When K4NCl in P-6m2 is calculated with rev-vdW-DF2, the average volume per atom is 27.2 A^3/atom. When Ga4PBi2Sb in I-42m is calculated with DFT (r2SCAN), the average volume per atom is 27.8 A^3/atom. When ordered In0.5Ga0.5N in P3m1 is calculated with DFT (r2SCAN), the average volume per atom is 13.5 A^3/atom. We ran DFT-PBE on hcp cobalt metal (hcp (A3) input geometry) and found that its average volume per atom is 10.8 A^3/atom. Measurements on it find a volume of 11.07 Å³/atom (diffraction).